{"formula": "trigonal CoZr3Ni2Si3", "sg": "P3m1", "case": "-3% biaxial strain in the (0001) plane", "xc": "PET-MAD-S 1.6 (machine-learned potential)", "strain energy per atom [meV/atom]": 15.00, "mean biaxial stress (tension positive) [GPa]": -5.134}
{"formula": "monoclinic Mo3Al8", "sg": "C2/m", "case": "-1% uniaxial strain along [010]", "xc": "SevenNet-0 (machine-learned potential)", "remark": "doubtful: it relaxed to a cell whose proportions differ from the given one's by over 8%", "average volume per atom [Å³/atom]": 15.2}
{"formula": "tetragonal SnSi6C7", "sg": "I-4m2", "case": "+2% biaxial strain in the (001) plane", "xc": "DFT (PBE)", "hole eff. mass (directional harmonic avg.) [m₀]": 0.600, "strain energy per atom [meV/atom]": 10.33, "mean biaxial stress (tension positive) [GPa]": 7.239}
{"formula": "rhombohedral YLuO3", "sg": "R-3c", "xc": "r2SCAN meta-GGA", "calculated minimum direct energy gap [eV]": 3.699}
{"formula": "rhombohedral YSc2In2N5", "sg": "R3m", "xc": "DFT (PBE)", "hole eff. mass (directional harmonic avg.) [m₀]": 0.410}
{"formula": "Al4TeSeS2", "sg": "P3m1", "case": "+0.5% biaxial strain in the (0001) plane", "xc": "GW (G0W0 from PBE)", "calculated minimum direct energy gap [eV]": 2.332}
{"formula": "tetragonal BaCaTi2O6", "sg": "P4/mmm", "case": "+0.5% biaxial strain in the (001) plane", "xc": "PET-MAD-S 1.6+D3(BJ) (machine-learned potential)", "strain energy per atom [meV/atom]": 0.691, "mean biaxial stress (tension positive) [GPa]": 1.854}
{"formula": "rhombohedral CsO3Cl", "sg": "R3m", "case": "+1.5% biaxial strain in the (11-20) plane", "measured": "unstrained CsO3Cl (R3m): refractive index = 1.508 (powder, at 589 nm, along c, grain immersion in white light)", "xc": "DFT (PBE)", "lowest q = 0 optical phonon frequency ν_opt (minus sign if imaginary) [1/cm]": 50.94, "mean high-frequency relative permittivity": 2.347, "orientationally averaged refractive index in the long-wavelength limit": 1.532}